Computed values

Calculations on α-GaN ((0001) biaxial strain, ε = +2%) with HSE06+D3(BJ) yield a computed minimum direct energy gap of 2.707 eV. In experiments on unstrained GaN (P63mc), the band gap is 3.39 eV (300 K).

With r²SCAN, we obtain for Hf3TiO8 (Amm2) a computed minimum direct energy gap of 3.271 eV.

Calculations on rutile-type ZrO<sub>2</sub> (P4<sub>2</sub>/mnm, no. 136) ((001) biaxial strain, ε = -1.5%) with HSE06@PBE yield a computed minimum direct energy gap of 5.641 eV. Measurements on unstrained ZrO2 (monoclinic, P21/c) find a smallest direct gap of 5.3 eV (electron energy loss spectroscopy).

With LDA, we obtain for GaBiO<sub>3</sub> (R3c, no. 161) a computed minimum direct energy gap of 3.236 eV.